First-principles data

Pb2MgWO6 [P21/c] was studied in SevenNet-l3i5 (machine-learned potential), where its V/N equals 13.2 Å³/atom. Experiment gives Pb2MgWO6 (Pnma) a volume of 12.90 Å³/atom (diffraction).